* Ga2 O3 in Pbcn, No. 60, (100)-oriented surface, 11.0 Å thick film: hybrid DFT (HSE06) conduction band minimum below the vacuum level 3.47 eV; vs expt.: Ga2 O3 (C2/m): electron affinity 4 eV (single crystal, (100) face, photoemission spectroscopy)
* Ni8 Sb1 in I4/mmm, No. 139, (001)-oriented surface, 3.6 Å thick film: PBEsol+SOC vacuum work function 4.85 eV
* Bi2 I2 S1 Se1 in Pm, No. 6, sheet, thickness 1 layer: HSE06+D3 theoretical electronic band gap 2.29 eV
* P1 Sc3 Te1 in P2<sub>1</sub>/m, No. 11: HISS+SOC density of states within about 0.2 eV of the Fermi energy 0.540 states/eV per atom
* Ca2RuIr3Si4 in P-4m2, Sr substituting for Ca, 1 in 8: DFT (LDA) density of states within about 0.4 eV of the Fermi energy 0.462 states/eV per atom
* As5 Ga2 In6 Sb3 in Cm, No. 8, Sn-on-Sb substitution (site 2 of 3), on 1 of 6 sublattice sites: r2SCAN+SOC (remark: doubtful: it includes the strain energy of another functional's geometry) substitution energy 0.89 eV
* YCuOSe in P4/nmm: DFT-PBEsol electron effective mass m* 0.23 mₑ
* Zr6RuTe2 in P31m: DFT (LDA) density of states within about 0.4 eV of the Fermi energy 0.839 states/eV per atom
* Cr1 Fe2 Pd8 in C2/m, No. 12, (001)-oriented surface, 11.6 Å thick film: hybrid DFT (HSE06) (remark: not the ground state) vacuum work function 4.48 eV
* Ge1 S3 Sc4 in I4/mmm, No. 139, (100)-oriented surface, 7.8 Å thick film: hybrid DFT (HSE06) (remark: doubtful: it includes the strain energy of another functional's geometry) E<sub>surf</sub> 0.63 J/m²
* Ag2 Ga1 Mg6 in P-3m1, No. 164, neutral Ag-on-Mg antisite defect (next to 4 Ag, 3 Ga and 7 Mg), 36-atom cell, chemical potentials of the pure elements: rVV10 (remark: doubtful: it includes the strain energy of another functional's geometry) E<sub>f</sub> 0.25 eV
* In6 La1 Rh4 in I-42m, No. 121, (001)-oriented surface, 14.9 Å thick film: DFT (r2SCAN) theoretical electronic band gap 0.00 eV
* Hf2 Ni12 P7 in P-6, No. 174, Ti-on-Hf substitution (15-fold site), on 1 of 4 sublattice sites: AM05 density of states within about 0.4 eV of the Fermi energy 0.501 states/eV per atom
* Mg5SeS3Te in Cm: M06 theoretical electronic band gap 3.49 eV
* Cu1 Pt2 Ti1 in P4/mmm, No. 123: EAM (force field) single-crystal elastic constant C11 161.0 GPa, single-crystal elastic constant C12 184.1 GPa, single-crystal elastic constant C13 159.3 GPa, single-crystal elastic constant C33 241.8 GPa, single-crystal elastic constant C44 62.30 GPa
* Cu6SnWSe8 in I-4m2, Zn substituting for Cu, 1 in 12: DFT-PBEsol cell length a 7.949 Å, unit cell dimension c 11.23 Å, doped-site bond distance d<sub>avg</sub>, averaged over the 4 nearest neighbours 2.458 Å, lattice volume change on a per-atom basis 1.096 %
* Cs2 In4 K1 O4 Rb1 in P1, No. 1: hybrid DFT (HSE06) formation energy per atom -1.07 eV atom⁻¹
* Co4 Fe1 Pt5 in Pmmm, No. 47: DFT-PBEsol bulk modulus B 246 GPa
* Bi1 In1 O4 in Cmmm, No. 65, (100)-oriented surface, 10.2 Å thick film: DFT (LDA) (remark: doubtful: it includes the strain energy of another functional's geometry) E<sub>surf</sub> 1.54 J/m²
* K1 O3 Ta1 in Cmmm, No. 65, neutral H at an interstitial site, 30-atom cell, chemical potentials of the pure elements: WC (remark: doubtful: it includes the strain energy of another functional's geometry) E<sub>f</sub> 0.90 eV
* Ta2IrAl3 in P63/mmc: BEEF-vdW (remark: doubtful: it includes the strain energy of another functional's geometry) formation energy per atom -0.58 eV atom⁻¹
* MgPdGa, (10-10) film, about 8 Å thick (on the ordered crystal's own axes), with In for the outermost Ga: hybrid DFT (HSE06) theoretical electronic band gap 0.00 eV
* RbK4F5 in C2/m: HISS (remark: doubtful) hole effective mass (harmonic mean over directions) 3.160 mₑ
* Pt5 Sb1 Si1 in P4/mmm, No. 123: DFT (r2SCAN) density of states within about 0.4 eV of the Fermi energy 0.412 states/eV per atom
* Ag1 In5 in Cmmm, No. 65, (010)-oriented surface, 19.6 Å thick film: MACE-MPA-0 (machine-learned potential) E<sub>surf</sub> 0.32 J/m²
* LiNbO3-type ZnSnO<sub>3</sub> in R3c, No. 161, Ru-on-Zn substitution, on 1 of 8 sublattice sites: r2SCAN+D3(BJ)-ATM total magnetic moment per cell 0.073 μB, largest local magnetic moment (spin contribution) 0.056 μB
* Ge3 La2 Pt1 in Pmm2, No. 25, Sr-on-La substitution (next to 8 Ge and 4 Pt), on 1 of 8 sublattice sites: DFT (r2SCAN) density of states within about 0.4 eV of the Fermi energy 0.393 states/eV per atom
* C3 Nb2 Ta1 Ti1 in R3m, No. 160, (11-20)-oriented surface, 4.7 Å thick film: hybrid DFT (HSE06) theoretical electronic band gap 0.00 eV
* Ti2SiMoC4 in P3m1, neutral Ti vacancy (site 2 of 4), 48-atom cell: hybrid DFT (HSE06) (remark: doubtful: the average over energy may be far from the value at the Fermi level itself, and can even change the other way) density of states within about 0.4 eV of the Fermi energy 0.281 states/eV per atom
* Cu3 Se2 Te2 V1 in Cmm2, No. 35, neutral Cu-site vacancy (site 1 of 2), supercell of 32 atoms: PBEsol+DMFT highest long-lived on-site d-electron moment in the paramagnetic (PM) phase 0.035 μB, maximum equal-time d-shell moment 1.827 μB
* antiperovskite Sr<sub>3</sub>SnO: AM05 formation energy per atom -1.63 eV atom⁻¹
* In1 Pd4 Sb3 in Imm2, No. 44, (010)-oriented surface, 11.2 Å thick film: DFT-PBEsol density of states within about 0.2 eV of the Fermi energy 0.657 states/eV per atom